Calculated properties

Al5As4Sb (I-4), +0.8% uniaxial strain along [001] by PBEsol → E_strain 0.312 meV atom⁻¹, uniaxial stress (tension positive) 0.546 GPa
selenium(IV) oxide (SeO2) (No. 19) by PBEsol → V/N 15 Å³ per atom [observed: SeO2 (P42/mbc): volume 14.58 Å³/atom (139 K, diffraction)]
Al3PAs2 (No. 156), at a pressure of 3 GPa by RS-DDH → calculated band gap E_g 2.0 eV
ordered CuS0.8Te0.2 (No. 160) by rMS-RPBEl → near-Fermi-level density of states (DOS, window half-width ≈ 0.2 eV) 0.782 states/eV per atom
Ga3Al2N4As (No. 8) by r2SCAN → density ρ 5.158 g/cm3, mean nearest-neighbour distance 1.980 Å, cell parameter a 10.94 Å, lattice parameter b 3.315 Å, lattice parameter c 8.115 Å, lattice angle β of the conventional cell 120.4 deg
ferroelectric LN (No. 161), shear strain of +1.2% between the [0001] and [1-100] directions by HISS → calculated direct gap E_g,dir 5.833 eV [observed: unstrained LiNbO3 (R3c): smallest direct gap 4.0 eV (single crystal, 298 K, direct transition)]
Ruddlesden–Popper Sr3Ti2O7 (No. 139), shear strain of +0.75% between the [100] and [001] directions by RS-DDH → calculated direct gap E_g,dir 4.091 eV
In3Ga2N4As (No. 160) by PBEsol → formation energy -0.1 eV/atom
ordered K2PtSe1.5S0.5 (No. 5) by PBEsol (remark: doubtful) → hole conductivity effective mass (directional harmonic mean) 1.530 m₀
ordered Cd3BeSe2.5Te1.5 (No. 156) by r2SCAN0 → calculated band gap E_g 1.9 eV
MgB2GeN4 (No. 121), +2.4% [100] uniaxial strain by evGW0@r2SCAN → calculated direct gap E_g,dir 4.557 eV
Zn2SSe (I-42d), -1% biaxial strain in the (110) plane by MACE-MPA-0 (machine-learned potential) → V/N 22 Å³ per atom
MgPb2Sn2Te5 (No. 44) by HSE06 → formation energy -0.5 eV/atom
Cu8Al (No. 139) by EAM (force field) → modulus of rigidity (Hill average) 25.52 GPa, aggregate Young's modulus Y (VRH) 70.45 GPa, elastic stiffness constant C11 156.6 GPa, elastic stiffness constant C12 54.48 GPa, elastic stiffness constant C13 89.66 GPa, elastic stiffness constant C33 107.1 GPa
BaMgOS (No. 186) by SevenNet-l3i5 (machine-learned potential) (remark: without LO-TO splitting) → highest phonon wavenumber at q = 0 (without LO–TO splitting) 599 1/cm
Ti3Mo3C4N2 (P4mm) by PET-OMAD-S (machine-learned potential) (remark: without LO-TO splitting) → highest phonon wavenumber at q = 0 (without LO–TO splitting) 683 1/cm
MgZnCd5Te7 (No. 8) by PBEsol → V/N 33 Å³ per atom
CsCl-type CoSi (Pm-3m), +0.5% uniaxial strain along [001] by PET-OMat-S (machine-learned potential) → lowest ω_opt(Γ) (< 0 if imaginary) 264.9 1/cm
ordered In0.5Ga0.5As0.75Sb0.25 (No. 156), (0001) plane strained biaxially by +0.5% by PBEsol → lowest ω_opt(Γ) (< 0 if imaginary) 27.92 1/cm
Sc3SbTe2 (No. 71) by HSE06 → calculated band gap E_g 0.0 eV
Ba2MgIn3 (No. 8) by PBEsol → lowest ω_opt(Γ) (< 0 if imaginary) 57.59 1/cm, electron-phonon coupling strength λ 0.403, electron mean free path at 300 K 4.614 nm
chalcopyrite ZGP (No. 122), (001) plane strained biaxially by +2.4% by MACE-MPA-0 (machine-learned potential) → V/N 21 Å³ per atom [observed: unstrained ZnGeP2 (I-42d): volume 20.05 Å³/atom (diffraction)]
ZnAlBiS (No. 160) by PET-OMAD-S (machine-learned potential) (remark: without LO-TO splitting) → highest phonon wavenumber at q = 0 (without LO–TO splitting) 402 1/cm
Nb4Se3S5 (Cm) by r2SCAN+rVV10 → calculated band gap E_g 0.0 eV
YCoAl2 (No. 63), +1.5% [100] uniaxial strain by AM05 → near-Fermi-level density of states (DOS, window half-width ≈ 0.2 eV) 0.746 states/eV per atom, E_strain 1.153 meV atom⁻¹, uniaxial stress (tension positive) 1.530 GPa
Al2Ga2P2NSb (No. 25) by PET-OMAD-S (machine-learned potential) → B_0 85 GPa
PbIn4P4Se (No. 160), using the CdIn4P4Se cell parameters by HSE06 → calculated band gap E_g 0.9 eV
ordered Al2Te0.5S2.5 (No. 1) by PBEsol → one-third of the trace of the high-frequency dielectric tensor 5.973, directionally averaged long-wavelength refractive index 2.444
ordered Ga0.5Al0.5O (No. 166), -1.2% [1-100] uniaxial strain by PBEsol → V/N 10 Å³ per atom
Ca4Te3O (Pm-3m) by LDA → hole conductivity effective mass (directional harmonic mean) 0.411 m₀, modulus of rigidity (Hill average) 31.06 GPa, aggregate Young's modulus Y (VRH) 77.00 GPa, maximum phonon frequency at Γ (simulation cell) 242.8 1/cm, ν_VRH 0.240, speed of sound (longitudinal, polycrystalline) 4.579 km/s
Mg3ZnO4 (Pmmm) by BLYP+D3 → V/N 10 Å³ per atom
Sr2ScAgF8 (No. 139) by PBEsol → modulus of rigidity (Hill average) 26.75 GPa, aggregate Young's modulus Y (VRH) 72.46 GPa, elastic stiffness constant C11 124.7 GPa, elastic stiffness constant C12 65.32 GPa, elastic stiffness constant C13 53.49 GPa